Computed values

Crystal, Symmetry, Case, experimental value, Method, Remark, Result
ZrNi2Si2, "I4/mmm, #139", "+2% equibiaxial strain in (001), other strain components zero", -, CHGNet 0.3.0 (machine-learned potential), -, strain energy 11.68 meV/atom; mean biaxial stress (tension positive) 6.162 GPa
BaSrO4, "C2/m, #12", -, -, TASK, doubtful, me* 0.73 m0
Hf3Ti3CoSeS, "P-6, #174", -1.6% isotropic strain within the (0001) plane, -, hybrid DFT (HSE06), -, density of electronic states g(E) within roughly 0.2 eV on either side of the Fermi level 0.413 states/eV per atom; mean biaxial stress (tension positive) -4.233 GPa
CsSrCO3F, "P-6m2, #187", -3% isotropic strain within the (11-20) plane, -, DD-PBE0, -, computed E_gap 8.21 eV
C4H8N10O8, P-1, "+3% biaxial strain in the (001) plane, other dimensions held", -, r2SCAN+D3(BJ), doubtful, me* 6.45 m0
Cu3Ag3In2, R-3m, +3% biaxial strain in the (10-10) plane, -, DFT-PBEsol, doubtful, strain energy 6.737 meV/atom
InGaAl3Sb5, "R3m, #160", "ordering with R3m symmetry, 21% of pairs unlike", -, DFT-PBEsol, -, ΔE relative to the R3m ordered structure (14% unlike pairs) -0.346 meV/atom
MgMn2Hg2Te5, "Imm2, #44", -, -, PET-OMat-S (machine-learned potential), -, atomic volume 34.2 Å³/atom
SrMnSb, "P4/nmm, #129", at a pressure of 4.5 GPa, -, DFT (r2SCAN), -, density of electronic states g(E) within roughly 0.2 eV on either side of the Fermi level 0.501 states/eV per atom; spin polarization near the Fermi level -87.27 %; Hill shear modulus 34.05 GPa; E_Hill 86.76 GPa; elastic modulus C11 111.0 GPa; elastic modulus C12 42.97 GPa
Ag2SiSe3, "P21/c, #14", -, -, hybrid DFT (HSE06), -, computed lowest direct bandgap 1.857 eV
alpha-PbO2-type SnO2, -, uniaxially strained by +2.4% along [001], "SnO2 (Pbcn): band gap = 3.74 eV (film, optical transmission)", hybrid DFT (HSE06), -, computed lowest direct bandgap 3.045 eV; 50th-percentile optical transition energy 10.95 eV; strain energy 4.976 meV/atom; applied uniaxial stress (σ > 0 for tension) 5.830 GPa
Cr2PdTe6, "P-31m, #162", -, -, optB88-vdW, -, computed E_gap 0.00 eV